{"formula": "orthorhombic ZnSiN2", "sg": "Pna21", "xc": "B3LYP", "calculated E_gap [eV]": 5.42}
{"formula": "Li2NbBiO6(11-20) surface", "sg": "R-3", "case": "thickness t = 10.4 Å", "xc": "HSE06@PBE", "calculated E_gap [eV]": 2.40}
{"formula": "NiZnAl4(100) surface", "sg": "I422", "case": "thickness t = 15.1 Å", "xc": "LDA", "calculated E_gap [eV]": 0.00}
{"formula": "TiNiGe2", "sg": "Pmn21", "case": "(100) surface, 7.7 Å film", "xc": "GGA-PBE", "calculated E_gap [eV]": 0.00}
{"formula": "β-Ga2O3", "sg": "C2/m", "case": "(100) surface, 18.2 Å film", "xc": "PBE0@PBE", "calculated E_gap [eV]": 4.41, "expt.": "bulk Ga2O3 (β, C2/m): optical gap = 4.7 eV (single crystal, (100) face, UV transmission)"}
{"formula": "Na", "sg": "P63/mmc", "case": "(0001) surface, 15.5 Å film", "xc": "r2SCAN+D3(BJ)", "calculated E_gap [eV]": 0.00, "expt.": "bulk Na (bcc, Im-3m): band gap = 0 eV (a metal, no gap)"}
{"formula": "stishovite (SiO2)", "sg": "P42/mnm", "case": "(001) surface, 5.4 Å film", "xc": "HSE06@PBE", "calculated E_gap [eV]": 6.26, "expt.": "bulk SiO2 (P42/mnm): optical gap = 8.75 eV (single crystal, 290 K, optical absorption threshold)"}
{"formula": "SnF4", "sg": "I4/mmm", "case": "two-dimensional structure, layer count 1", "xc": "HSE06@PBE", "calculated E_gap [eV]": 6.47}
{"formula": "hexagonal Rb3As", "xc": "GGA-PBE", "calculated E_gap [eV]": 0.00}
{"formula": "BaNCSCl", "sg": "P21/m", "case": "(010) surface, 6.9 Å film", "xc": "RPBE", "calculated E_gap [eV]": 3.76}
{"formula": "CsCl-type CsAu", "xc": "HSE06@PBE", "calculated E_gap [eV]": 1.24, "expt.": "optical gap = 2.6 eV (CsCl type, 298 K)"}
{"formula": "3R-TaSe2", "sg": "R3m", "xc": "r2SCAN+rVV10", "calculated E_gap [eV]": 0.00, "expt.": "band gap = 0 eV (a metal, no gap)"}
{"formula": "Ga2AlAs3(010) surface", "sg": "Cmc21", "case": "thickness t = 10.4 Å", "xc": "HSE06@PBE", "calculated E_gap [eV]": 1.86}
{"formula": "In2Ga2AsSb3", "sg": "Cm", "xc": "LDA", "calculated E_gap [eV]": 0.00}
{"formula": "w-BN(11-20) surface", "case": "thickness t = 10.2 Å", "xc": "HSE06@PBE", "calculated E_gap [eV]": 5.51, "expt.": "bulk BN (hexagonal, P63/mmc): band gap = 6.4 eV (approximate)"}
{"formula": "WMoTe4", "sg": "Cm", "case": "two-dimensional structure, thickness of 4 layers", "xc": "HSE", "calculated E_gap [eV]": 1.29}